Volume: calculated and measured

zircon-type YAsO4 (I41/amd)
- calculated, PBE0: 13.08 Å³/atom
- calculated, DFT (LDA): 12.63 Å³/atom
- calculated, DFT-PBEsol: 13.09 Å³/atom
- calculated, DFT-HSE06: 13.09 Å³/atom
- calculated, DFT-r2SCAN: 13.11 Å³/atom
- experiment: 12.40 Å³/atom (diffraction)

B2 LuZn (Pm-3m)
- calculated, DFT (LDA): 19.28 Å³/atom
- calculated, WC: 19.7 Å³/atom
- calculated, DFT-PBEsol: 20.26 Å³/atom
- calculated, DFT-HSE06: 21.61 Å³/atom
- calculated, DFT-r2SCAN: 20.71 Å³/atom
- experiment: 21.27 Å³/atom (diffraction)

C6H15N3O10P2 (P21)
- calculated, r²SCAN+rVV10: 8.92 Å³/atom
- experiment: 9.30 Å³/atom (294 K, diffraction)
- experiment: 9.22 Å³/atom (120 K, diffraction)
- experiment: 9.29 Å³/atom (293 K, diffraction)

rock-salt KBr
- calculated, PBE0: 36.95 Å³/atom
- calculated, DFT-HSE06: 37 Å³/atom
- calculated, DFT-PBE: 37.67 Å³/atom
- calculated, DFT (LDA): 32.31 Å³/atom
- calculated, DFT-PBEsol: 35.22 Å³/atom
- experiment: 35.94 Å³/atom (diffraction)
- experiment: 35.69 Å³/atom (diffraction)

K3FeSe3 (P21/c)
- calculated, r²SCAN+rVV10: 29.84 Å³/atom
- experiment: 30.46 Å³/atom (diffraction)

alpha-MoCl3 (C2/m)
- calculated, DFT-r2SCAN: 24.91 Å³/atom
- calculated, rev-vdW-DF2: 22.09 Å³/atom
- calculated, BEEF-vdW: 24.42 Å³/atom
- calculated, rVV10: 22.72 Å³/atom
- calculated, HSE06+D3: 22.92 Å³/atom
- experiment: 22.22 Å³/atom (diffraction)

C14H22 (P21/c)
- calculated, r²SCAN+rVV10: 7.98 Å³/atom
- experiment: 8.55 Å³/atom (173 K, diffraction)

C4H12CuN2O4 (P21/c)
- calculated, SevenNet-0+D3(BJ) (machine-learned potential): 8.46 Å³/atom
- calculated, r²SCAN+D3(BJ): 8.104 Å³/atom
- calculated, rVV10: 8.373 Å³/atom
- calculated, HSE06+D3: 8.288 Å³/atom
- calculated, r²SCAN+rVV10: 8.04 Å³/atom
- experiment: 8.71 Å³/atom (295 K, diffraction)